Compound	Symmetry	Case	Method	Remark	Result	experiment
Ba2ZnCd	P4/mmm	-	vdW-DF2	doubtful	⟨ρλ⟩ (orientational average) 16.41 10⁻¹⁶ Ω m²	-
orthorhombic CuTi2	Fmmm, orthorhombic	-	r2SCAN meta-GGA	-	unit cell dimension a 4.128 Å; length of lattice vector b 4.134 Å; c-axis lattice parameter 10.69 Å; crystallographic density D_x 5.800 g/cm^3; mean NN distance 2.690 Å; average distance d_avg from Cu to the 12 nearest atoms 2.768 Å	-
orthorhombic ZnHgSTe	I212121, orthorhombic	under uniaxial strain of -0.75% in the [001] direction	r2SCAN meta-GGA	-	unit cell dimension a 5.946 Å; length of lattice vector b 6.004 Å; c-axis lattice parameter 12.04 Å; crystallographic density D_x 6.578 g/cm^3; mean NN distance 2.494 Å; minimum first-shell coordination distance d_min of S 2.347 Å	-
Ti6Ga2N	P-3m1	-	HSE06 hybrid DFT	-	DOS within ~0.2 eV of E_F 0.691 states/eV per atom	-
rhombohedral MgPb2N6C6O6	R-3, rhombohedral	-	GGA-PBEsol	doubtful: the cell isn't fully relaxed; without LO-TO splitting	maximum zone-center phonon frequency (no LO-TO splitting) 1527 cm-1	-
orthorhombic GaAl2InP4	Pmm2, orthorhombic	-	GGA-PBEsol	-	highest zone-center phonon frequency of the computed cell 431.3 cm-1; E_mix (ref. InGa3P4 and InAl3P4, both Pmm2) 0.172 meV/atom	-
trigonal GaSnAgF6	P3, trigonal	(0001)-plane biaxial strain: +3%	BEEF-vdW	-	calculated bandgap energy 3.53 eV	-
Co3CuAl2	P4mm	-	PBEsol+SOC	-	net spin moment 0.41 μB/atom	-
trigonal RhBaO6I	P312, trigonal	+4.5% shear, axes [11-20] and [0001]	MACE-MPA-0+D3(BJ) (machine-learned potential)	-	strain energy per atom 2.891 meV/atom; shear stress component 1.255 GPa	-
tetragonal Zr2Pr2O5S2	I4/mmm, tetragonal	-	GGA-PBEsol	-	net spin moment 0.36 μB/atom	-
tetragonal Al3Ga2Hf	P-4m2, tetragonal	-	GGA-PBEsol	-	mean atomic volume 17.5 A^3/atom	-
tetragonal In4AuNi	P4/mmm, tetragonal	-	r2SCAN meta-GGA	without LO-TO splitting	maximum zone-center phonon frequency (no LO-TO splitting) 184 cm-1	-
zinc-blende ZnS	-	(110)-plane biaxial strain: -2%	r2SCAN meta-GGA	-	strain energy per atom 7.502 meV/atom; direction-averaged in-plane stress σ_ip (positive for tension) -3.025 GPa	-
rhombohedral AuLaO2	R-3m, rhombohedral	+1.5% biaxial strain parallel to (0001), zero out-of-plane strain	N12	-	calculated bandgap energy 2.74 eV	-
cubic Co4NbTa3Si4	P-43m, cubic	-	DFT-LDA	-	polycrystalline P-wave velocity 6.378 km s⁻¹; polycrystalline transverse sound velocity 3.566 km s⁻¹; Debye temperature (elastic) 488.2 K	-
orthorhombic GaRh2Pt	Cmmm, orthorhombic	-	HSE06 hybrid DFT	-	DOS within ~0.2 eV of E_F 0.570 states/eV per atom; avg. Fermi velocity v_F 5.586 10⁵ m/s	-
La6AsP3Se2	C2	-	DFT-LDA	-	mean atomic volume 26.9 A^3/atom	-
monoclinic CuMgKSe2	P2/c, monoclinic	at p = 4 GPa	HLE16	-	calculated bandgap energy 3.43 eV	-
rhombohedral Zn2HgBeS4	R3m, rhombohedral	-	GGA-PBEsol	-	hole conductivity effective mass (directional harmonic mean) 0.449 m_e; modulus of rigidity (Hill average) 30.26 GPa; isotropic Young's modulus in the Voigt–Reuss–Hill (VRH) scheme 79.98 GPa; C11 111.5 GPa; C12 49.34 GPa	-
NaCuHgSiSSe3	P1	-	MS2	doubtful: it includes the strain energy of another functional's geometry	formation energy -0.47 eV atom⁻¹	-
tetragonal Al2Co3V	P4/mmm, tetragonal	under uniaxial strain of -2.4% in the [001] direction	HSE06 hybrid DFT	doubtful	uniaxial tensile stress (negative in compression) -1.771 GPa	-
orthorhombic BiTaO4 (bismuth orthotantalate)	Pnc2, orthorhombic	-	r2SCAN meta-GGA	-	mean atomic volume 13.7 A^3/atom	BiTaO4 (Pnna): volume = 13.72 Å³/atom (diffraction)
Bi2Sb2SeSTe4	P2/m	-	SCAN0	-	calculated minimum vertical band gap 1.027 eV	-
orthorhombic GaVO4 (gallium orthovanadate)	Cmcm, orthorhombic	-	r2SCAN meta-GGA	-	crystallographic density D_x 4.434 g/cm^3; mean NN distance 1.752 Å; unit cell dimension a 5.586 Å; length of lattice vector b 8.202 Å; c-axis lattice parameter 6.036 Å; ⟨d⟩ from the Ga site to its 6 NNs 1.989 Å	-